Computed values

trigonal Cd5HgS2Se4 [#156] was studied in r2SCAN+D3(BJ), where its effective mass of electrons equals 0.08 m_0.
TiNb2MoCo8 [P-4m2] (+2% biaxial strain in the (100) plane) was studied in r²SCAN (remark: doubtful), where its net magnetic moment μ equals 1.10 μ_B/atom.
monoclinic InAlO3 [#8] (-1% equibiaxial strain in (010)) was studied in MACE-MPA-0 (machine-learned potential), where its E_strained − E_unstrained equals 2.018 meV atom⁻¹ and its average in-plane stress (σxx + σyy)/2 (tensile > 0) equals -2.757 GPa.
Within SevenNet-l3i5 (machine-learned potential), trigonal Sc2GaN3 [#164] (in the Sc2AlN3 lattice) (remark: without LO-TO splitting) is found to have a top zone-centre optical mode of 690 cm-1.
rock-salt lead(II) telluride [#225] ((110) in-plane biaxial strain of -1.5%, no out-of-plane cell relaxation) was studied in GW (G0W0@PBE), where its computed min. direct gap equals 1.090 eV. When unstrained PbTe (rocksalt, Fm-3m) is measured, the smallest direct gap is 0.32 eV (300 K).
Within rev-vdW-DF2, orthorhombic W3MoTe8 [#25] (remark: doubtful) is found to have a direction-averaged hole mass mh (harmonic mean) of 0.523 m_0.
Co3Ni2Si10 [Immm] (-1.2% uniaxial strain along [100]) was studied in PET-OMat-S (machine-learned potential), where its cell volume per atom equals 12.9 A^3/atom.
A sheet of Fe2SbPSe6 was studied in PBE, where its computed E_gap equals 0.00 eV.
Within HSE06@PBE, monoclinic Te8S [#5] is found to have a computed E_gap of 0.53 eV.
Within PBEsol, ZrNbP [Pnma] (+1.2% biaxial strain in the (001) plane) is found to have a cell volume per atom of 16.9 A^3/atom. In experiments on unstrained ZrNbP (Pnma), the volume is 17.08 Å³/atom (diffraction).
trigonal LuInGa2O6 [#164] (-1% equibiaxial strain in (0001)) was studied in PET-OMat-S (machine-learned potential), where its cell volume per atom equals 12.0 A^3/atom.
monoclinic HfNb3O8 [#12] was studied in LAK (remark: doubtful: it includes the strain energy of another functional's geometry), where its formation enthalpy equals -3.06 eV atom⁻¹.
tetragonal PtNiCuAl3 [#99] was studied in PBEsol, where its cell volume per atom equals 13.0 A^3/atom.
Within GW (G0W0@PBE), zinc telluride is found to have a computed E_gap of 1.90 eV. As measured, ZnTe (F-43m) has a band gap of 2.3 eV (bulk).
Within MACE-MPA-0+D3(BJ) (machine-learned potential), zinc-blende aluminum nitride is found to have a B0 of 211 GPa. When AlN (wurtzite, P63mc) is measured, the bulk modulus is 208 GPa (powder, high-pressure XRD).
Within r²SCAN, an atomically thin sheet of WMoS2Se2 (under an in-plane biaxial strain of +0.8%) is found to have an ionization energy of 5.69 eV.